## orthorhombic SiGe11 in C222
HSE06 results
calculated direct gap E_g,dir: 1.079 eV

## In2SeS in P2/m
HLE16 results
calculated direct gap E_g,dir: 1.666 eV

## orthorhombic Sn3Mg4S7 in Imm2, at p = 2 GPa
r²SCANh results
calculated direct gap E_g,dir: 1.178 eV

## B-Ta2O5
r²SCAN0 results
calculated direct gap E_g,dir: 5.937 eV
measured: Ta2O5 (Amm2): band gap 4.0 eV (powder, diffuse reflectance)

## Cu2SnSe2Te in Imm2, on the lattice of Cu2SnS2Te
HISS results
calculated direct gap E_g,dir: 1.157 eV

## trigonal Ga3In3P5As in P3m1, +1% [1-100] uniaxial strain
HSE06@PBE results
calculated direct gap E_g,dir: 1.262 eV

## Ga5AlP3As3 in P3m1
N12-SX results
calculated direct gap E_g,dir: 1.927 eV

## LiH in Fm-3m
HSE06@PBE results
calculated direct gap E_g,dir: 3.976 eV

## tetragonal Mg4Ca4Si3Ge in I4mm, +0.5% biaxial strain parallel to (001)
HSE06 results
calculated direct gap E_g,dir: 0.497 eV
total energy per atom referenced to zero strain: 0.353 meV per atom
average of the two in-plane principal stresses (tension taken as positive): 0.506 GPa

## Sr3Hf2S7 in I4/mmm, on the lattice of Ba3Hf2S7
r²SCAN results
calculated direct gap E_g,dir: 1.482 eV

## rhombohedral NbSeSH in R3m, -1.5% [11-20] uniaxial strain
DD-r²SCANH results
calculated direct gap E_g,dir: 2.919 eV

## orthorhombic Mg10SeSTe8 in C222
HSE06 results
calculated direct gap E_g,dir: 3.059 eV

## PbMgSe2 in Pmmn, +4.5% shear strain between [010] and [100]
HSE06 results
calculated direct gap E_g,dir: 1.917 eV

## C20H16 in P-1, at 3 GPa
HSE06+D3 results
calculated direct gap E_g,dir: 3.650 eV

## cubic NO2
rev-vdW-DF2 results
calculated direct gap E_g,dir: 2.688 eV

## tetragonal AlInNa2S4 in I-4
DD-PBE0 results
calculated direct gap E_g,dir: 4.317 eV

## orthorhombic ZnPb3SSe3 in Amm2, at p = 1 GPa
GW (G0W0 from HSE06) results
calculated direct gap E_g,dir: 0.898 eV

## rhombohedral ZnAs2Te in R3m, -0.5% biaxial strain parallel to (0001)
LC-ωPBE results
calculated direct gap E_g,dir: 4.744 eV

## tetragonal LaVO4 in I41/amd, +1% uniaxial strain along [100]
HSE06 results
calculated direct gap E_g,dir: 4.582 eV

## In4GaSb4As in I-4m2
HSE06 results
calculated direct gap E_g,dir: 0.295 eV

## CsScTe2 in P63/mmc, on the lattice of RbScTe2
GW (G0W0 from HSE06) results
calculated direct gap E_g,dir: 2.854 eV

## CsKZn2As2 in P-3m1
r²SCAN results
calculated direct gap E_g,dir: 0.817 eV

## monoclinic C6Cl2N2S4 in P2_1/c, at p = 8 GPa
r²SCAN+D3(BJ) results
calculated direct gap E_g,dir: 0.645 eV

## R-Nb2O5, +2.4% [001] uniaxial strain
WC results
calculated direct gap E_g,dir: 3.093 eV
measured: unstrained Nb2O5 (orthorhombic, Pbam): band gap 3.5 eV